Ni2MgSb (Fm-3m) by DFT (PBEsol) => volume per atom 14 Å3/atom; vs observed: volume = 13.84 Å³/atom (diffraction)
Au$_2$Al$_2$Se$_3$S (Pm, No. 6) by rVV10 => volume per atom 25 Å3/atom